First-principles data

We ran HSE06 on C$_{10}$H$_{14}$O$_4$Pt in P$\bar{1}$, #2 (-1% (001) biaxial strain) and found that its calculated band gap is 3.5 eV.
We ran MEAM (force field) on Pt5Cu in Cmmm and found that its shear modulus (Hill average) is 59.58 GPa, its Young's modulus (Hill average) is 165.8 GPa, its Poisson's ratio (Hill average) is 0.392, its longitudinal speed of sound in a polycrystal is 4.120 km/s, its transverse speed of sound in a polycrystal is 1.740 km/s and its elastic Debye temperature is 239.6 K.
When KHg$_4$Bi$_3$ in P4/mmm, #123 (-3% (001) biaxial strain) is calculated with PBEsol, the energy relative to the unstrained cell is 8.220 meV/atom and the mean in-plane stress, positive in tension is -1.038 GPa.
When IrRhNiAg in Cmm2, #35 is calculated with HSE06 (remark: doubtful: it includes the strain energy of another functional's geometry), the formation energy is 0.2 eV/atom.
When Bi2AlS4I in C2/m is calculated with PET-MAD-S 1.6 (machine-learned potential), the bulk modulus is 34 GPa.
We ran HSE06 on Rb$_2$Al$_2$BiAsH$_2$ in Pm, #6 and found that its shortest distance from Al to its first shell of neighbours is 1.656 Å and its longest distance from Al to its first shell of neighbours is 1.660 Å.
When LiCaCl$_3$ in Cmc2$_1$, #36 (+1.12% shear, axes [001] and [010]) is calculated with HSE06+D3, the mean distance to the nearest neighbour is 2.457 Å, the shortest distance from Cl to its first shell of neighbours is 2.344 Å and the longest distance from Cl to its first shell of neighbours is 2.767 Å.
When Ag₂ZnAlTe₄ in No. 39 is calculated with HSE06, the density of states within about 0.4 eV of the Fermi level is 0.371 states/eV per atom.
We ran HSE06+D3 on InGaO$_3$ in Cmc2$_1$, #36 and found that its calculated band gap is 3.4 eV. In the lab, InGaO3 (β-Ga2O3 type, C2/m) shows a band gap of 3.3 eV (approximate).
We ran HSE06 on PdIn$_5$ in P4/mmm, #123 and found that its density of states within about 0.2 eV of the Fermi level is 0.352 states/eV per atom.
When CoIn$_4$Cu$_5$ in P3m1, #156 is calculated with LAK, the calculated band gap is 0.0 eV.
We ran r2SCAN on V4Ta5 in I4/mmm and found that its volume is 16 Å³/atom.
We ran HSE06 on Sc2O3 in P-3m1 and found that its calculated smallest direct gap is 5.684 eV. Experiment gives Sc2O3 (cubic, Ia-3) a band gap of 6.0 eV.
When LaY$_2$Ni$_4$Zn$_2$ in C2/m, #12 is calculated with r2SCAN, the formation energy is -0.4 eV/atom.
We ran MACE-MPA-0 (machine-learned potential) on Zr2AgAuIn4 in Amm2 and found that its lowest optical phonon at the zone centre (negative if imaginary) is 11.90 cm⁻¹.
When SrTiO$_3$ (strontium titanate) in R3m, #160 is calculated with PBEsol, the formation energy is -3.3 eV/atom. Experimentally, SrTiO3 (perovskite, Pm-3m) has a formation enthalpy of -397 kcal/mol, or -3.44 eV/atom (298 K).
When MnFe$_2$PtNi$_2$ in P4mm, #99 (+2% (001) biaxial strain) is calculated with PBEsol (remark: doubtful), the volume is 12 Å³/atom.
When UCoAl in P$\bar{6}$2m, #189 (+1.5% (0001) biaxial strain) is calculated with PBEsol, the volume is 16 Å³/atom.
When TaRuW2Mo2 in I4/mmm is calculated with HSEsol, the density of states within about 0.4 eV of the Fermi level is 0.718 states/eV per atom.
When Fe3CoPd2Ni6 in P4mm (+0.5% biaxial strain in the (110) plane) is calculated with r2SCAN, the density of states within about 0.4 eV of the Fermi level is 0.617 states/eV per atom, the spin polarisation near the Fermi level is -48.19 %, the largest spin moment on one atom is 3.305 μB, the energy relative to the unstrained cell is 0.727 meV/atom and the mean in-plane stress, positive in tension is 1.907 GPa.
We ran r2SCAN on SrMgBi$_4$O$_8$ in Cm, #8 (remark: doubtful: it includes the strain energy of another functional's geometry) and found that its formation energy is -1.8 eV/atom.
When Pb$_3$TaZr$_2$O$_9$ in P$\bar{3}$m1, #164 is calculated with MACE-MPA-0 (machine-learned potential), the lowest optical phonon at the zone centre (negative if imaginary) is -82.63 cm⁻¹.
When HfTiGe$_2$O$_8$ in I$\bar{4}$, #82 (+1.6% (001) biaxial strain) is calculated with DD-PBE0, the calculated smallest direct gap is 4.141 eV and the median energy of the optical transitions is 9.334 eV.
When Al in Fm-3m is calculated with SevenNet-l3i5 (machine-learned potential), the volume is 16 Å³/atom. As measured, it has a volume of 16.60 Å³/atom (diffraction).
When Tl2PbF2I4 in I4/mmm is calculated with HSE06, the calculated smallest direct gap is 1.192 eV and the hole mass (harmonic mean over directions) is 0.929 m_e.
We ran PBEsol on Ga$_2$HfO$_5$ in Cmcm, #63 and found that its onset of strong absorption (10 per μm) is 4.662 eV, its reflectance at 589 nm is 12.56 %, its refractive index at 589 nm is 2.098, its extinction coefficient at 589 nm is 0.000, its refractive index at 193 nm is 2.314 and its extinction coefficient at 193 nm is 0.978.
When SnAt$_2$ in P6$_3$mc, #186 is calculated with GAM, the calculated band gap is 1.1 eV.
When Cd2Zn2SeTe3 in Pmm2 is calculated with HSE06, the volume is 30 Å³/atom.
We ran PBEsol on Mg$_2$TeS$_5$ in C2/c, #15 and found that its volume is 21 Å³/atom.
We ran HSE06 on BaHfN2O8 in P-3m1 and found that its calculated band gap is 5.1 eV.
We ran PBEsol on Ba$_2$CaRuSe$_6$ in I4/m, #87 (+1.2% (001) biaxial strain) and found that its magnetic moment is 0.1 μB/atom.
When CsAu$_2$PO$_4$ in I$\bar{4}$2m, #121 is calculated with LDA, the calculated band gap is 0.0 eV.